DFT results

PBEsol run on chalcopyrite CdSiAs2 (space group I-42d) finished: volume = 23.8 Å³/atom
PET-OMat-S (machine-learned potential) run on Al2O3 (space group C2/m) finished: volume = 9.5 Å³/atom; vs expt.: Al2O3 (R-3c): volume 8.48 Å³/atom (diffraction)